DFT results

- CaMg2As2 (space group P-3m1): r2SCAN electronic contribution to the dielectric constant from r2SCAN 7.67
- Cs4FeMo3O12 (space group Cc): r²SCAN+U, with HSE06's ε∞ highest zone-centre vibrational frequency including the LO shift 955 1/cm
- SrLa2Se4 (space group I-42d): strained cells' levels (r²SCAN, without spin-orbit coupling) conduction-band deformation potential 1.8 eV
- PrIr3B2 (space group P6/mmm): r2SCAN volume per atom 13.8 A^3/atom [observed: volume 13.60 Å³/atom (diffraction)]
- wurtzite GaN (space group P63mc): HSE06 calculated smallest direct gap 3.20 eV [observed: band gap 3.5 eV (wurtzite)]
- Na5YO4 (space group Pbca), (001) surface: r2SCAN surface formation energy 0.67 J m-2
- PbBiO2I (space group Cmcm): r2SCAN elastic shear modulus 24 GPa, Young modulus 62 GPa
- KPb4S5 (space group I4/m): r²SCAN+rVV10 density 6.58 g/cm³, E_compound − E_competing phases 34 meV per atom, energy of cohesion 3.60 eV/atom, DOS at the Fermi level 0.41 per eV per atom
- Ba3Lu2O5Te (space group P4/mmm): r2SCAN electronic contribution to the dielectric constant from r2SCAN 4.68
- Li2Sn2Se3 (space group C2/c), temperature: 300: Boltzmann equation in the hybrid HSE06 average lattice thermal conductivity at room temperature (HSE06) 0.854 W/m-K, lowest principal lattice thermal conductivity (LTC) at room temperature from an HSE06 phonon BTE calculation 0.70 W/m-K, ratio of maximum to minimum directional lattice thermal conductivity at room temperature from the Boltzmann transport equation with HSE06 1.47, HSE06-BTE average phonon linewidth normalized by frequency at room temperature 5.55 %, off-diagonal fraction κOD/κL at room temperature from phonon Boltzmann transport at the HSE06 level 20.53 %
- Zn3MnS4 (space group P3m1): r²SCAN+rVV10 largest atom-resolved magnetic moment 4.08 Bohr magnetons, μ0M 0.00 T, energy gain of the FM state over the most stable alternative spin configuration -145 meV per magnetic atom
- Y2AuSn (space group Amm2): PBEsol density 8.15 g/cm³, E_compound − E_competing phases 25 meV per atom, DOS at the Fermi level 0.47 per eV per atom
- CuCdAlTe3 (space group Cm): DD-RSH-CAM with spin-orbit coupling calculated band gap Eg 1.67 eV
- Zn3MnFe8O16 (space group P-4m2): r²SCAN+U d33,max 0.6 pC/N, maximum longitudinal piezoelectric stress coefficient 0.11 C/m², max. clamped-film piezoelectric constant e31,f 0.10 C/m², hydrostatic piezoelectric strain constant 0.0 pC/N, highest piezoelectric charge constant in shear 1.1 pC/N
- FeSiB (space group Cmcm): r2SCAN ωp,mid/ωp,max (principal values) 0.96, total solar absorptance of a smooth, flat surface 46 %, visible light transmission (VLT) at 10 nm film thickness 29 %, localized surface plasmon resonance quality factor −ε1/ε2 at 633 nm 0.00, reflectivity at 633 nm 45 %, polarization contrast in reflectance at 633 nm 5 points
- beta-NaFeO2-type LiGaS2: a fit to the RPA's screening (on r²SCAN's bands) screening parameter μ 1.22 Å⁻¹